First-principles data

formula  space group  theory  result  experimental value
BaMg2P2  P-3m1  r²SCAN+rVV10  band-gap shift per unit pressure -13.2 meV/GPa; computed ∂E$_{g}$/∂(ln V) 0.74 eV; computed hydrostatic deformation potential of the lowest direct gap (dE/d ln V) 1.00 eV; K 56.2 GPa  -
Ge$_{3}$Rh$_{4}$Y$_{2}$  #64  DFT-r2SCAN  imaginary part of the dielectric constant due to interband transitions at 3 eV 13; imaginary part of the dielectric constant due to interband transitions at 5 eV 8.2  -
CoInNNi$_{2}$  #123  DFT-r2SCAN  magnetic moment per atom 0.26 μ_B/atom  -
γ-ILiO$_{3}$  -  DFT-r2SCAN  computed direct band gap 4.30 eV; computed band gap including spin-orbit coupling 4.22 eV  ILiO3 (P63): band gap = 4.43 eV (experimental indirect gap at room temperature)
BiLaSr  #139  r²SCAN+rVV10  La spin moment magnitude (with SOC) 0.38 μB; total spin moment (SOC included) 0.68 μB per formula unit  -
BaCaCl$_{2}$H$_{2}$O$_{2}$  #156  r²SCAN shifted to the HSE06 gap  direct-transition absorption onset at α = 1 × 10⁴ cm⁻¹ 6.50 eV; computed onset energy in excess of the band gap E$_{g}$ 0.04 eV; direct-transition absorption onset at α = 10 × 10⁴ cm⁻¹ 7.21 eV; coefficient of direct absorption for 589 nm light 0.00 per μm; limiting efficiency of a 0.5-micrometre-thick solar cell based on the direct absorption spectrum 0.0 %  -
Pd$_{5}$SSc  #123  DFT-r2SCAN  DOS at E$_{F}$ 0.55 per eV per atom  -
Al$_{2}$CoNi  #123  DFT-r2SCAN  average on-site plus induced spin moment μ$_{s}$ per Co 0.72 μB  -
C$_{22}$H$_{18}$N$_{4}$O$_{4}$  #2  r²SCAN+rVV10  effective electron mass at 16° to the a direction 1.8 m₀; effective electron mass along a direction 18° from [010] 2.9 m₀; m$_{e}$* at 2° from the ab-plane normal 10 m₀  -
Au$_{2}$O$_{3}$Rb$_{8}$  #12  r²SCAN+rVV10  avg. Bader charge (Rb) 0.76 e; avg. Bader charge (Au) -0.84 e; avg. Bader charge (O) -1.46 e  -
BaMg2Sn2  P4/nmm  DFT-r2SCAN  ε$_{1}$ at 633 nm 12; optical dielectric constant (imaginary part, 633 nm) 15  -
F$_{6}$K$_{3}$Zn  #14  DFT-r2SCAN  mean Bader atomic volume of potassium 19.3 Å3; mean Bader atomic volume of zinc 7.3 Å3; mean Bader atomic volume of fluorine 16.2 Å3  -
NO$_{2}$SrTa  #9  r²SCAN shifted to the HSE06 gap  long-wavelength index of refraction 2.40; electronic contribution to the dielectric constant 5.75; refractive index n (λ = 589 nm) 2.57; static electronic birefringence 0.290; optical birefringence at 589 nm 0.426; direct-transition absorption onset at α = 1 × 10⁴ cm⁻¹ 2.50 eV  -
C$_{2}$NbP$_{2}$Ti$_{3}$  #156  DFT-r2SCAN  bare intraband plasma frequency ħω_p 3.13 eV; minimum unscreened plasma energy over polarizations 2.64 eV; first (lowest) plasmon energy 21.22 eV; total solar absorptance of an opaque surface 47 %; T$_{vis}$ of a 10 nm film 24 %; spectral extent of optical hyperbolicity 0.00 eV  -
orthorhombic perovskite CoO$_{3}$Tb  -  r²SCAN+U  net magnetic moment excluding 4f moments 0.00 μB per formula unit  -
C$_{4}$H$_{18}$B$_{2}$P$_{2}$  #14  r²SCAN+rVV10  avg. Bader charge (C) -0.71 e; avg. Bader charge (H) -0.15 e; avg. Bader charge (B) 1.72 e; avg. Bader charge (P) 1.08 e  -